Computed values

Formula  Symmetry  Method  net magnetization [μ_B/atom]  measured
Co₁₉Ge₁₂  P1  r²SCAN  0.3  -
Ca₂MnSe₃  Cmcm  r2SCAN+rVV10  0.0  -
Zr₂Co₃  Immm  r²SCAN  0.0  -
MnPuO₄  Cmmm  r2SCAN+U  1.2  -
VFePd4  P4/mmm  r²SCAN  0.0  -
VZn₁₃  C2/m  r²SCAN  0.0  -
Cr₃C  Pnma  r²SCAN  0.0  -
Na₂ThPuF₈  I-4m2  r2SCAN+U  0.5  -
CuCrTaO₆  P4₂nm  r2SCAN+U  0.0  -
CdMoO2(PO4)  P21/c  r2SCAN+U  0.0  -
CsNpSn2Br8  P-1  r2SCAN+rVV10  0.3  -
MgFe₂Br₈  C2/m  r2SCAN+U+rVV10  0.0  -
Ba₈CuGa₂  C2/m  r²SCAN  0.0  -
Ba2ZrTcO6  Fm-3m  r²SCAN  0.0  -
ThCr2Si2-type TlCo₂S₂  I4/mmm  r²SCAN  0.0  net moment 0.328 μB/atom (from the saturation magnetisation)
RhPd₂Pt₆  C2/m  r²SCAN  0.0  -
BiFe₂SnO₆  P1  r2SCAN+U  0.1  -
La₅Y₃  P4/mmm  r²SCAN  0.0  -
LiCd₂CrF₈  Cmmm  r2SCAN+U  0.2  -
SrPd₃O₆  Cmmm  r²SCAN  0.0  -
NaTlRuF₆  P312  r²SCAN  0.2  -
TlPaCl₅  C2/c  r2SCAN+rVV10  0.0  -
La3Y  P-6m2  r²SCAN  0.0  -
Ba2AlMoO6  C2/m  r2SCAN+U  0.0  -
Sc6CoRh2  Fmmm  r²SCAN  0.3  -
Ag₅MnBr₁₂  C2/m  r2SCAN+rVV10  0.0  -
K₂Li₃FeO₄  P2₁/c  r2SCAN+U  0.0  -
Zr₆MoCo₅  Cmmm  r²SCAN  0.3  -
KCoBr₂F  P2₁/m  r2SCAN+U+rVV10  0.0  -
NiRhZn  P-3m1  r²SCAN  0.4  -
Eu4Bi2O  I4/mmm  r2SCAN+rVV10  4.0  -
Cu₁₇Mg₇O₂₄  Pmm2  r2SCAN+U  0.0  -